Calculated properties

PBEsol run on Zr3W2Si3 in P6_3/mcm, +1.8% shear deformation between [11-20] and [1-100] finished: average DOS within approximately ±0.4 eV of the Fermi level = 0.538 states/eV per atom, E(ε) − E(0) = 1.237 meV per atom, shear stress component = 1.405 GPa
r2SCAN+D3(BJ)-ATM run on rock-salt zinc oxide, (001) biaxial strain, ε = -0.5% (remark: without LO-TO splitting) finished: highest optical phonon frequency at Γ = 264 cm⁻¹; vs experiment: ZnO (P63mc): highest zone-centre phonon = 552 cm⁻¹ (the silent B1 mode, at 10 K, by inelastic neutron scattering, on a single crystal)